First-principles data

crystal	space group	case	method	remark	volume [A^3/atom]	experiment
In2SnTe5	P1	-	HISS	-	40.2	-
TiMoGe4	Cmmm	-	OFR2	-	15.3	-
MgScAu2	P4/mmm	-	PBEsol	-	18.2	-
MoP2	Cmc21	under uniaxial strain of -1% in the [100] direction	PET-OMat-S (machine-learned potential)	-	14.7	-
SbOBr	P4/nmm	-	PBEsol+U	-	19.9	-
SiGeS2Se2	P21	-	HSE06+D3(BJ)	-	24.3	-
TaMoCN	Imm2	-	LDA	-	10.3	-
Li2PbF6	P-31m	-	PBEsol	-	11.4	-
Sc2ZnCdSn2	Amm2	-	r2SCAN	-	21.2	-
Sn4SSeTe2	R3m	+3.6% (11-20) biaxial strain	r2SCAN	-	31.0	-
SrMg2N2	P-3m1	under uniaxial strain of -1.5% in the [1-100] direction	r2SCAN	-	14.2	-
InGa2BP4	Cm	-	HSE06	-	19.2	-
WCu4Al3	P4/mmm	-	HSE12+SOC	doubtful: it relaxed to a cell whose proportions differ from the given one's by over 8%	13.1	-
MgCdSTe	R3m	-	HSE06	-	28.9	-
TiIrPtNi	Pmmm	-	MACE-MPA-0 (machine-learned potential)	-	14.0	-
Ba2Ca2As2O	I4/mmm	-	PBEsol	-	26.1	-
CaO	P63/mmc	+0.75% (0001) biaxial strain	r2SCAN	-	13.9	unstrained CaO (Fm-3m): volume 13.91 Å³/atom (diffraction)
CsCdP	P63/mmc	-	LDA	-	30.2	-
BaSrCaTeO6	Cm	-	PBEsol	-	14.3	-
CdPb2Sn2Te5	Imm2	-	PBEsol	-	31.2	-
ScTi2B4	Immm	-	r2SCAN+rVV10+SOC	-	10.3	-
SnSi3	P-3m1	-	r2SCAN	-	23.5	-
RhGa2	I4/mcm	-	PET-OMAD-S (machine-learned potential)	-	15.5	-
Al2PAs	R3m	+1.5% (0001) biaxial strain	PET-OMat-S+D3(BJ) (machine-learned potential)	-	21.9	-